Computed values

An isolated sheet of Ga8SSe7 (space group Cm, #8) (1-layer) was studied in HSE06@PBE, where its calculated E_g^dir equals 2.957 eV.
Within HSE03, Br2GeI2Pb (space group P2/m, #10) is found to have a calculated E_g^dir of 2.437 eV.
Within SCAN, AlN5Sc4 (space group C2/m, #12) is found to have a calculated E_g^dir of 1.712 eV.
Within r2SCAN meta-GGA, the (110) surface of MgV2O6 (space group C2/m) (9.6 Å film) is found to have a calculated E_g^dir of 2.876 eV.
The (010) surface of monoclinic ZrO2 (space group P21/c) (10.5 Å film) was studied in PBE0@PBE, where its calculated E_g^dir equals 4.239 eV. As measured, bulk ZrO2 (monoclinic, P21/c) has a smallest direct gap of 5.3 eV (electron energy loss spectroscopy).
the (11-20) rhombohedral Al4C3 surface (film thickness 5.0 Å) was studied in r2SCAN+D3(BJ), where its calculated E_g^dir equals 0.631 eV.
A (0001) film of SiO2 (about 7 Å thick, with Se for the outermost O) was studied in HSE06@PBE, where its calculated E_g^dir equals 3.446 eV.
Within r2SCAN meta-GGA, a sheet of Ge2SSe (space group P21/m) (4 layers) is found to have a calculated E_g^dir of 1.368 eV. In experiments on bulk Ge2SSe (alloy, Pnma), the smallest direct gap is 1.38 eV (polarised absorption and photoreflectance).
An isolated sheet of GeSb2Se2Te2 (space group R3m, #160) (1-layer) was studied in LDA+SOC, where its calculated E_g^dir equals 0.645 eV.
the (11-20) AlAs3Ga2 surface (space group P3m1, #156) (film thickness 10.2 Å) was studied in PBE+D4, where its calculated E_g^dir equals 1.157 eV.
A sheet of InAl2GaSe6 (space group Cm) (2 layers) was studied in PBE+D3(BJ), where its calculated E_g^dir equals 0.557 eV.
Within DFT-LDA, the (110) zinc-blende InSb surface (space group F-43m, #216) (film thickness 6.8 Å) (remark: doubtful: the gap is so narrow that the bands may be crossed or inverted) is found to have a calculated E_g^dir of 0.744 eV. When bulk InSb (zincblende, F-43m) is measured, the band gap is 0.18 eV (298 K).
The (11-20) surface of ZnCdSe2 (space group R3m) (4.1 Å film) was studied in HSE06@PBE, where its calculated E_g^dir equals 3.004 eV. Experimentally, bulk ZnCdSe2 (alloy, F-43m) has a band gap of 2.1 eV (experimental value quoted from Adachi's 2009 compilation).
Within PBE0@PBE, the (001) surface of C (space group Ia-3) (4.5 Å film, hydrogen-capped) is found to have a calculated E_g^dir of 4.408 eV. Experimentally, bulk C (diamond, Fd-3m) has a smallest direct gap of 7.3 eV (298 K).
the (111) Br6Cs2Se surface (space group Fm-3m, #225) (film thickness 6.2 Å) was studied in DFT (PBEsol), where its calculated E_g^dir equals 2.169 eV.
A sheet of Sb2Te3 (space group R-3m) (1 layer) was studied in HSE06+D3(BJ), where its calculated E_g^dir equals 1.119 eV.